Simulation summary

| Crystal | Space group | Case | Theory | Remark | V/N [Å³/atom] | measured |
|---|---|---|---|---|---|---|
| Ca2Zn5O7 | R3m, No. 160 | - | vdW-DF-cx | - | 13.3 | - |
| HfNF | F-43m, No. 216 | under uniaxial strain of -1.2% in the [111] direction | DFT-PBE | - | 11.6 | - |
| Ba4As3 | I-43d, No. 220 | under uniaxial strain of -3% in the [001] direction | DFT-PBEsol | - | 33.4 | - |
| K3B2Nb3O12 | P31m, No. 157 | under biaxial strain of +2.4% in the (0001) plane | SevenNet-l3i5 (machine-learned potential) | - | 14.3 | unstrained K3B2Nb3O12 (P31m): volume = 13.16 Å³/atom (diffraction) |
| V4TaC5 | I4/mmm, No. 139 | - | DFT (LDA) | - | 9.2 | - |
| Heusler CuRh2Sn | Fm-3m, No. 225 | - | PW91 | - | 15.1 | volume = 14.51 Å³/atom (diffraction) |
| NbMoPt2 | Pm, No. 6 | under biaxial strain of +1% in the (001) plane | MACE-MPA-0 (machine-learned potential) | - | 16.1 | - |
| SnGeSi2O8 | C2, No. 5 | under biaxial strain of -2.4% in the (100) plane | DFT-PBE | - | 15.6 | - |
| Y2MnFeO6 | P-6m2, No. 187 | 4 GPa | PET-OMat-S (machine-learned potential) | not the ground state | 12.6 | - |
| In4B4As3P5 | Pmm2, No. 25 | - | DFT-PBEsol | - | 18.4 | - |
| Ge2Si | I-4m2 | -1% biaxial strain in the (110) plane | GFN1-xTB (tight binding) | - | 23.3 | - |
| Pb4TeSe3 | Pm-3m, No. 221 | under uniaxial strain of -2.4% in the [111] direction | DFT-PBE | - | 31.6 | - |
| hcp cadmium metal | - | - | DFT (LDA) | - | 20.0 | volume = 21.59 Å³/atom (diffraction) |
| Li2TiMoO6 | R3, No. 146 | under biaxial strain of -3% in the (11-20) plane | PET-OMAD-S+D3(BJ) (machine-learned potential) | - | 9.3 | - |
| W2Ni3Co3 | Amm2, No. 38 | - | DFT-PBEsol | - | 11.3 | - |
| Sn2GeSiO8 | I-4, No. 82 | - | MACE-MPA-0 (machine-learned potential) | - | 10.4 | - |
| Cs2PbHgBr6 | P4/mmm | at 3 GPa | SevenNet-0 (machine-learned potential) | - | 35.9 | - |
| hafnium titanate | P-4m2, No. 115 | - | MACE-MPA-0 (machine-learned potential) | - | 10.7 | - |
| SrHf5 | P2/m, No. 10 | - | PET-OMAD-S (machine-learned potential) | - | 23.9 | - |
| Sc2GaAlN4 | P3m1, No. 156 | under biaxial strain of +0.8% in the (0001) plane | DFT-PBEsol | - | 12.6 | - |
| TiNbC2 | P4/mmm | - | DFT-PBE | - | 10.8 | - |
| Ge2As2Te5 | P-3m1, No. 164 | under biaxial strain of +2.4% in the (0001) plane | rVV10 | - | 29.7 | - |
| t-tellurium | - | under uniaxial strain of -1% in the [1-100] direction | optB86b-vdW | - | 33.2 | unstrained Te (P3121): volume = 33.99 Å³/atom (diffraction) |
| PdPtSi2 | P21/m, No. 11 | under uniaxial strain of -0.5% in the [010] direction | PET-OMat-S (machine-learned potential) | - | 15.2 | - |